Calculated properties

According to rSCAN, Al2AsP(11-20) surface (#156) (t_film = 5.9 Å) has an electron affinity of 4.49 eV.

At the DFT-PBEsol level, Cs2BrI(110) surface (#123) (t_film = 15.5 Å) shows an electron affinity of 1.39 eV.

According to DFT-HSE06, a neutral vacant O site (Vac_O) (next to 1 Sn and 3 Zn) in a sheet of ZnSn2O3 (simulation box of 36 atoms) (remark: doubtful) has an electron affinity of 2.57 eV.

At the HSE06@PBE level, the (11-20) surface of GaBAs2 (R3m) (3.7 Å film) shows an electron affinity of 3.77 eV.

At the DFT (LDA) level, an atomically thin sheet of Bi3Tl2Pt4I3 (#8) (2-layer slab) (remark: doubtful) shows an electron affinity of 4.08 eV.

According to DFT-HSE06, a slab cut parallel to the (001) plane of InSc2N3 (around 10 Å thick, {110} surface in the parent cubic setting, substitutional Y on the outermost Sc sites) has an electron affinity of 1.93 eV.

At the DFT-PBE level, BaH2(001) surface (#62) (t_film = 15.5 Å) shows an electron affinity of 1.02 eV.

At the DFT-PBE level, K3BrI2(10-10) surface (#164) (t_film = 4.3 Å) shows an electron affinity of 2.24 eV.

According to vdW-DF, an atomically thin sheet of InTe (#160) (2-layer slab) has an electron affinity of 4.45 eV.

In the lab, InN (P63mc) shows an electron affinity of 5.8 eV. At the DFT-PBEsol level, the (11-20) surface of wurtzite InN (P63mc) (7.1 Å film) shows an electron affinity of 4.89 eV.

At the AM05 level, Al2GaP2N(100) surface (#44) (t_film = 9.0 Å) shows an electron affinity of 4.20 eV.

Measurements on InSb (F-43m) find an electron affinity of 4.59 eV. At the DFT-HSE06 level, wurtzite InSb(10-10) surface (#186) (t_film = 15.9 Å) shows an electron affinity of 3.91 eV.